Simulation summary

DD-r2SCANH+SOC predicts that Sr2Sc2O2S3 [C2/m] has a calculated smallest direct gap of 3.953 eV. Stillinger-Weber (force field) predicts that 10H-ZnS (under biaxial strain of -2.4% in the (0001) plane) has a volume of 19.4 Å³ per atom. Experimentally, unstrained ZnS (10-layer polytype, P63mc) has a volume of 19.76 Å³/atom (diffraction). SOGGA gives CsHF [C2/m, no. 12] (at 4.5 GPa) (remark: without LO-TO splitting) a highest zone-center phonon of 3844 cm⁻¹. HSE06 hybrid DFT gives CdSiN2 [I-42d, no. 122] a calculated band gap of 3.01 eV. DFT-LDA predicts that Rb2NaInI2Cl2 [P2/m, no. 10] has a hole mass (harmonic mean over directions) of 1.165 m_e. HSE06 hybrid DFT predicts that Ag4Cu4BiSb3 [P-43m] has a formation energy of 0.03 eV per atom. AM05 predicts that ordered LaAuZn2In0.5Ga0.5 [C222, no. 21] has a volume of 19.9 Å³ per atom. r2SCAN+rVV10 gives ordered AlP0.4As0.6 [R3m, no. 160] a formation energy of -0.65 eV per atom.